{"formula": "platinum ditelluride", "case": "nanosheet", "xc": "revPBE", "remark": "without LO-TO splitting", "top zone-centre optical mode [cm^-1]": 172}
{"formula": "LiNbO3", "sg": "P21/c", "case": "+2% uniaxial strain along [010]", "expt.": "unstrained LiNbO3 (R3c): volume = 10.63 Å³/atom (293 K, diffraction)", "xc": "PET-OMat-S (machine-learned potential)", "cell volume per atom [A^3/atom]": 12.7}